[DFT (r2SCAN)] ThOF2 [#11]: average volume per atom = 16 Å³/atom
[DFT-PBE] WOs [#63]: average volume per atom = 15 Å³/atom
[DFT (r2SCAN)] Sr2CoRuO6 [#87]: average volume per atom = 12 Å³/atom
[DFT (r2SCAN)] ReN2 [P21/c]: average volume per atom = 9 Å³/atom
[DFT-PBE] MnCo2B [Fm-3m]: average volume per atom = 10 Å³/atom
[DFT-PBE] ordered Cs2.5K0.5S [#140]: average volume per atom = 65 Å³/atom
[r²SCAN+U] NiCr2O4 [I41/amd]: average volume per atom = 10 Å³/atom [measured: volume 10.07 Å³/atom (diffraction)]
[DFT (r2SCAN)] KHgAs [#194]: average volume per atom = 30 Å³/atom [measured: volume 29.24 Å³/atom (diffraction)]
[DFT-PBE] Ta5C3S4 [#156]: average volume per atom = 16 Å³/atom
[DFT (r2SCAN)] Y2NiPt [#26]: average volume per atom = 21 Å³/atom
[DFT (r2SCAN)] NaBC2 [#5]: average volume per atom = 10 Å³/atom
[DFT (r2SCAN)] Sr2CaSnSe4 [#65]: average volume per atom = 29 Å³/atom